Computed values

| Compound | Symmetry | Case | Theory | Remark | Result | measured |
|---|---|---|---|---|---|---|
| Cu3Al | P63/mmc, No. 194 | - | PBEsol | - | intrinsic resistivity at 300 K 4.3 uOhm cm | - |
| alpha-Bi2SeO5 | Aem2 | - | r²SCAN+D3(BJ) | - | theoretical energy band gap 3.39 eV | - |
| MgScZr | P3m1, No. 156 | - | PET-MAD-S 1.6 (machine-learned potential) | without LO-TO splitting | highest Γ-point phonon frequency 215 cm^-1 | - |
| A15 Nb3Pt | Pm-3n | - | LAK | doubtful: it includes the strain energy of another functional's geometry | formation energy from the elements -0.47 eV per atom | - |
| Sc6AlGaSi4 | C2/m | -1.6% biaxial strain in the (001) plane | HSE06 | - | density of electronic states g(E) within roughly 0.4 eV on either side of the Fermi level 0.394 states/eV per atom; strain energy 8.058 meV atom⁻¹; average in-plane stress (tensile positive) -4.503 GPa | - |
| ordered Si0.5Sn0.5 | P-6m2, No. 187 | - | HLE17 | - | theoretical energy band gap 0.36 eV | - |
| PtAu5 | C2/m, No. 12 | external pressure of 12 GPa | EAM (force field) | without LO-TO splitting | highest Γ-point phonon frequency 159 cm^-1 | - |
| ZrAgSi | P-6m2, No. 187 | - | HSE06 | doubtful: it includes the strain energy of another functional's geometry | formation energy from the elements -0.35 eV per atom | - |
| VCu2Al | Fm-3m, No. 225 | - | r²SCAN+SOC | - | magnetization M 0.43 μB per atom | - |
| NiAs-type ScTe | P63/mmc | - | PBEsol | - | density of electronic states g(E) within roughly 0.2 eV on either side of the Fermi level 0.771 states/eV per atom; Fermi-surface average of v_F 3.434 10⁵ m/s; VRH shear modulus G 37.35 GPa; VRH-averaged elastic modulus E 95.26 GPa; elastic stiffness constant C11 99.21 GPa; elastic stiffness constant C12 39.63 GPa | - |
| AuCu | Pm-3m, No. 221 | - | HSE06 | - | formation energy from the elements -0.07 eV per atom | AuCu (P4/mmm): formation enthalpy -18 kJ/mol (320 K) |
| LaYO2 | R-3m, No. 166 | external pressure of 4.5 GPa | r²SCANh | - | mean atomic volume 20.0 Å³/atom | - |
| NiSi | P4/nmm | on the lattice of PdSi | LDA | without LO-TO splitting | highest Γ-point phonon frequency 282 cm^-1 | NiSi (Pnma): highest zone-centre phonon 398 cm⁻¹ (film, Raman scattering at room temperature) |
| Ca3CuAl3Si2 | P-62m, No. 189 | - | PBEsol | - | intrinsic resistivity at 300 K 44.6 uOhm cm | - |
| Ba2Ag | I4/mmm, No. 139 | - | HSE06 | - | density of electronic states g(E) within roughly 0.2 eV on either side of the Fermi level 0.862 states/eV per atom; Fermi-surface average of v_F 4.443 10⁵ m/s | - |
| Ti3VC2Ge2 | P3m1, No. 156 | - | r²SCAN | - | intrinsic resistivity at 300 K 38.2 uOhm cm | - |